{"compound": "2H-ZnS", "system": "arsenic-on-sulfur substitution (AsS), 1 of 18 replaced", "method": "DFT-PBE", "lattice constant a [Å]": 3.847, "lattice constant c [Å]": 6.354, "mean distance from the doped site to its 4 nearest neighbours [Å]": 2.416, "change in volume per atom [%]": 0.839}
{"compound": "trigonal Al2O3", "space_group": "P3121, trigonal", "method": "DFT-PBEsol", "lattice constant a [Å]": 5.069, "lattice constant c [Å]": 8.268, "density [g/cm³]": 2.761, "mean distance to the nearest neighbour [Å]": 1.737, "shortest distance between two atoms [Å]": 1.701, "measured": "Al2O3 (phase not stated): density = 3980 kg/m³ (ceramic, 99.5% Al2O3)"}
{"compound": "trigonal WMoS3Te", "space_group": "P3m1, trigonal", "system": "niobium-on-tungsten substitution (NbW), (0001) biaxial strain ε∥ = -1.5% (ordered-cell indexing), 1 of 4 sublattice sites", "method": "PBE+D3(BJ)", "lattice constant a [Å]": 3.186, "lattice constant c [Å]": 12.54, "mean distance from the doped site to its 6 nearest neighbours [Å]": 2.594, "change in volume per atom [%]": 0.111}
{"compound": "tetragonal CdZnS2", "space_group": "P-4m2, tetragonal", "system": "indium-on-cadmium substitution (InCd), In doping level: 12.5%", "method": "DFT (r2SCAN)", "lattice constant a [Å]": 3.974, "lattice constant c [Å]": 5.730, "mean distance from the doped site to its 4 nearest neighbours [Å]": 2.553, "change in volume per atom [%]": 1.248}
{"compound": "CuPt-ordered GaAlAs2", "method": "DFT-PBEsol", "lattice constant a [Å]": 4.011, "lattice constant c [Å]": 19.65}
{"compound": "Al2SeS", "space_group": "P-6m2", "system": "C substituting for Al (next to 1 Al and 3 S), 1 in 16", "method": "PBE+D3(BJ)", "lattice constant a [Å]": 3.614, "lattice constant c [Å]": 15.73, "mean distance from the doped site to its 4 nearest neighbours [Å]": 2.000, "change in volume per atom [%]": -2.955}
{"compound": "Cu3SbSe4", "space_group": "I-42m", "system": "Ge substituting for Sb, 1 in 4", "method": "DFT-PBE", "lattice constant a [Å]": 5.685, "lattice constant c [Å]": 11.35, "mean distance from the doped site to its 4 nearest neighbours [Å]": 2.471, "change in volume per atom [%]": -1.730}
{"compound": "ZrSSe", "system": "2D form", "method": "DFT-PBEsol", "lattice constant a [Å]": 3.688, "mean distance to the nearest neighbour [Å]": 2.590, "height between the outermost atoms [Å]": 3.024, "mean distance from Se to its 3 nearest neighbours [Å]": 2.684}
{"compound": "Ti3NbB4", "space_group": "Pm", "system": "under -2.4% of biaxial strain in the (010) plane (on the ordered crystal's own axes)", "method": "DFT-PBE", "lattice constant a [Å]": 4.503, "lattice constant b [Å]": 3.099, "lattice constant c [Å]": 5.991}
{"compound": "Pb2HfTiO6", "space_group": "Pmm2", "system": "F substituting for O (next to 1 Hf), 8.33% F", "method": "DFT-PBE", "lattice constant a [Å]": 4.060, "lattice constant b [Å]": 8.132, "lattice constant c [Å]": 4.350, "mean distance from the doped site to its nearest neighbour [Å]": 2.123}
{"compound": "CsCl-type CoFe", "method": "DFT-PBE", "lattice constant a [Å]": 2.845, "density [g/cm³]": 8.273, "mean distance to the nearest neighbour [Å]": 2.464, "shortest distance between two atoms [Å]": 2.464, "measured": "a = 2.86 Å (wairauite), density = 8.23 g/cm³ (wairauite, calculated from X-ray cell)"}
{"compound": "orthorhombic VOCl", "space_group": "Pmmn, orthorhombic", "system": "selenium-on-chlorine substitution (Se_Cl), doped with 25% selenium and biaxially strained by +1.5% in the (001) plane", "method": "rVV10", "lattice constant a [Å]": 3.429, "lattice constant b [Å]": 3.790, "lattice constant c [Å]": 7.845, "mean distance from the doped site to its 2 nearest neighbours [Å]": 2.363, "change in volume per atom [%]": 1.932}
{"compound": "hexagonal BN", "space_group": "P-6m2, hexagonal", "system": "carbon-on-nitrogen substitution (CN) (site 1 of 2), C doping level: 7.14%", "method": "r²SCAN+rVV10", "lattice constant a [Å]": 2.516, "lattice constant c [Å]": 6.440, "mean distance from the doped site to its 3 nearest neighbours [Å]": 1.511, "change in volume per atom [%]": 0.997}
{"compound": "fluorite-type AuGa2", "system": "tin-on-gallium substitution (SnGa), 1 of 16 replaced", "method": "DFT (r2SCAN)", "lattice constant a [Å]": 6.140, "mean distance from the doped site to its 4 nearest neighbours [Å]": 2.732, "change in volume per atom [%]": 1.891}
{"compound": "triclinic Hf2TiS6", "space_group": "P-1, triclinic", "method": "r²SCAN+D3(BJ)", "lattice constant a [Å]": 3.557, "lattice constant b [Å]": 5.803, "lattice constant c [Å]": 9.392, "density [g/cm³]": 5.210, "mean distance to the nearest neighbour [Å]": 2.474, "mean distance from Ti to its 6 nearest neighbours [Å]": 2.445}
{"compound": "monoclinic Cu2InAlO4", "space_group": "C2/m, monoclinic", "system": "chlorine-on-oxygen substitution (ClO) (next to 1 Al, 1 Cu and 2 In), Cl doping level: 12.5%", "method": "DFT-PBEsol", "lattice constant a [Å]": 11.66, "lattice constant b [Å]": 2.976, "lattice constant c [Å]": 5.776, "mean distance from the doped site to its 4 nearest neighbours [Å]": 2.530, "change in volume per atom [%]": 5.628}
{"compound": "trigonal InGa5P3As3", "space_group": "P31m, trigonal", "method": "DFT-PBE", "lattice constant a [Å]": 6.955, "lattice constant c [Å]": 6.620, "density [g/cm³]": 4.678, "mean distance to the nearest neighbour [Å]": 2.437, "shortest distance between two atoms [Å]": 2.403}
{"compound": "In2Ga2Se3Te", "space_group": "P3m1", "method": "PBE+D3(BJ)", "lattice constant a [Å]": 3.975, "lattice constant c [Å]": 16.37}
{"compound": "tetragonal Ge5SiN8", "space_group": "I-4, tetragonal", "system": "carbon-on-nitrogen substitution (CN) (next to 3 Ge), 1 of 16 replaced", "method": "DFT-PBEsol", "lattice constant a [Å]": 6.799, "lattice constant c [Å]": 6.736, "mean distance from the doped site to its 3 nearest neighbours [Å]": 1.889, "change in volume per atom [%]": 1.045}
{"compound": "TaW3Si8", "space_group": "Fmmm", "system": "Bi substituting for Si (next to 5 Si, 1 Ta and 4 W), 1 in 16", "method": "DFT-PBE", "lattice constant a [Å]": 6.575, "lattice constant b [Å]": 6.568, "lattice constant c [Å]": 16.11, "mean distance from the doped site to its 10 nearest neighbours [Å]": 2.785, "change in volume per atom [%]": 4.115}
{"compound": "tetragonal CSiO4", "space_group": "I41md, tetragonal", "system": "arsenic-on-oxygen substitution (AsO) (1-fold site), 1 of 16 replaced", "method": "DFT (r2SCAN)", "lattice constant a [Å]": 5.528, "lattice constant c [Å]": 7.764, "mean distance from the doped site to its nearest neighbour [Å]": 1.715, "change in volume per atom [%]": 4.525}
{"compound": "D03-ordered Fe3Al", "method": "DFT-PBEsol", "lattice constant a [Å]": 5.685, "measured": "a = 5.79 Å (295 K, room-temperature experimental value quoted from earlier work)"}
{"compound": "InGaSe2", "system": "sheet", "method": "DFT-PBE", "lattice constant a [Å]": 3.949, "lattice constant b [Å]": 6.869, "mean distance to the nearest neighbour [Å]": 2.550, "height between the outermost atoms [Å]": 5.318, "mean distance from Ga to its 4 nearest neighbours [Å]": 2.521}
{"compound": "orthorhombic K2Au2GeSe4", "space_group": "Fddd, orthorhombic", "method": "DFT-PBE", "lattice constant a [Å]": 6.512, "lattice constant b [Å]": 13.98, "lattice constant c [Å]": 23.54, "density [g/cm³]": 5.334, "mean distance to the nearest neighbour [Å]": 2.659, "shortest distance between two atoms [Å]": 2.417}